Computed values

InB3N4 in Cm (+1% biaxial strain parallel to (001)) was studied in hybrid DFT (HSE06), where its calculated Eg (direct) equals 2.029 eV.
MgS2 in Pa-3 (-2% biaxial strain parallel to (001)) was studied in hybrid DFT (HSE06), where its calculated Eg (direct) equals 3.661 eV.
Within DD-r²SCANH, GaAl2P3 in P3m1 is found to have a calculated Eg (direct) of 3.173 eV.
CaTaNbO6 in Cm was studied in HSE12+SOC, where its calculated Eg (direct) equals 5.919 eV.
KTiF5 in Immm was studied in hybrid DFT (HSE06), where its calculated Eg (direct) equals 6.359 eV.
Cu2SiS3 in Cmc21 was studied in hybrid DFT (HSE06), where its calculated Eg (direct) equals 2.608 eV. Experiment gives Cu2SiS3 (Cc) a band gap of 2.56 eV (powder).
TaGaSeCl4 in C2 was studied in TM, where its calculated Eg (direct) equals 1.951 eV.
Within DD-r²SCANH, Al3PSb2 in Imm2 (+4.5% biaxial strain in the (001) plane, other dimensions held) is found to have a calculated Eg (direct) of 1.562 eV.
Within DFT (r2SCAN), CsZn4P3 in P4/mmm (uniaxial strain ε = +2.4% along [001]) is found to have a calculated Eg (direct) of 0.496 eV.
HfSnS4 in P-3m1 (+0.5% biaxial strain parallel to (0001)) was studied in TASK, where its calculated Eg (direct) equals 2.593 eV.
Within MN15, CuAu-ordered GaAlN2 in P-4m2 is found to have a calculated Eg (direct) of 5.992 eV.
Within PBEsol+U, CaNiF6 in R-3 is found to have a calculated Eg (direct) of 2.302 eV.